When ordered Ga<sub>0.25</sub>Al<sub>0.75</sub>N in No. 156 (uniaxial strain ε = -0.75% along [0001]) is calculated with CHGNet 0.3.0 (machine-learned potential), the strain-induced change in total energy is 0.395 meV/atom and the applied uniaxial stress (σ > 0 for tension) is -1.499 GPa.
When ordered TlGaS<sub>1.5</sub>Te<sub>0.5</sub> in No. 156 is calculated with r2SCAN+D3(BJ), the average volume per atom is 27 Å^3/atom.
We ran DFT (PBEsol) on Ta<sub>5</sub>V in No. 65 (+1.5% isotropic strain within the (010) plane) and found that its average volume per atom is 17 Å^3/atom.
We ran DFT (r2SCAN) on Cs<sub>2</sub>PuBr<sub>5</sub>Cl in No. 8 (remark: doubtful: it includes the strain energy of another functional's geometry) and found that its enthalpy of mixing ΔH<sub>mix</sub> from the P-3m1 end members Cs<sub>2</sub>PuCl<sub>6</sub> and Cs<sub>2</sub>PuBr<sub>6</sub> is 1.837 meV/atom.
We ran MACE-MPA-0 (machine-learned potential) on HfTi<sub>2</sub>C in No. 65 and found that its bulk modulus is 123 GPa.
We ran DFT (PBEsol) on ordered Sc<sub>0.5</sub>In<sub>0.25</sub>Al<sub>0.25</sub>N in No. 6 (uniaxial strain ε = +1% along [010]) (remark: without LO-TO splitting) and found that its highest optical phonon frequency at Γ is 664 cm⁻¹.
We ran hybrid DFT (HSE06) on ordered Mg<sub>0.2</sub>Zn<sub>0.8</sub>S<sub>0.2</sub>Se<sub>0.8</sub> in No. 160 and found that its calculated minimum direct band gap is 2.593 eV.
We ran PET-MAD-S 1.6 (machine-learned potential) on AgTlSe2 in R-3m (+1.2% biaxial strain in the (11-20) plane) and found that its average volume per atom is 24 Å^3/atom. In the lab, unstrained AgTlSe2 (P-31m) shows a volume of 28.01 Å³/atom (diffraction).